[HSE06+D3(BJ)] triclinic C3F6 (P-1), P = 2 GPa: average volume per atom = 11 Å³ per atom
[r²SCAN+D3(BJ)] C4H12Br6O4Ta2 (P-1), -1.5% biaxial strain in the (001) plane: average volume per atom = 14 Å³ per atom [lab value: unstrained C4H12Br6O4Ta2 (P-1): volume 14.38 Å³/atom (100 K, diffraction)]
[BEEF-vdW] trigonal Mo4W3Ta2 (P-3m1): average volume per atom = 16 Å³ per atom
[HSE06] cubic K2TeBr6: average volume per atom = 36 Å³ per atom [lab value: volume 34.47 Å³/atom (diffraction)]
[r2SCAN] monoclinic TiCaAs2O8 (C2/m): average volume per atom = 13 Å³ per atom
[MACE-MPA-0 (machine-learned potential)] HfZrGeO6 (I4mm): average volume per atom = 11 Å³ per atom
[HSE06+D3] monoclinic C13H6Cl2N3O2 (P21/c), -4.5% (001) biaxial strain: average volume per atom = 12 Å³ per atom [lab value: unstrained C13H6Cl2N3O2 (P21/c): volume 12.42 Å³/atom (293 K, diffraction)]
[PBEsol] LiScRhPt (F-43m): average volume per atom = 15 Å³ per atom
[PBEsol] rhombohedral Zr2Al4C5 (R-3m), uniaxial [1-100] strain of +1%: average volume per atom = 12 Å³ per atom [lab value: unstrained Zr2Al4C5 (R3m): volume 11.86 Å³/atom (diffraction)]
[PET-MAD-S 1.6+D3(BJ) (machine-learned potential)] tetragonal Na2K2PoS (P4/nmm): average volume per atom = 30 Å³ per atom
[r2SCAN] Li3CdSc8Ni4 (I4/mmm): average volume per atom = 19 Å³ per atom
[LDA] trigonal HgCdSTe (P3m1), +0.5% (11-20) biaxial strain: average volume per atom = 29 Å³ per atom
[PET-OMat-S (machine-learned potential)] monoclinic CrTiP8 (C2): average volume per atom = 16 Å³ per atom
[PBEsol] CuTiO3 (Pnma): average volume per atom = 10 Å³ per atom
[PET-OMat-S (machine-learned potential)] monoclinic Ti3TaP4 (C2), P = 16 GPa: average volume per atom = 14 Å³ per atom
[r²SCAN+D3(BJ)] monoclinic H3PSe4 (Cm) (remark: doubtful): average volume per atom = 23 Å³ per atom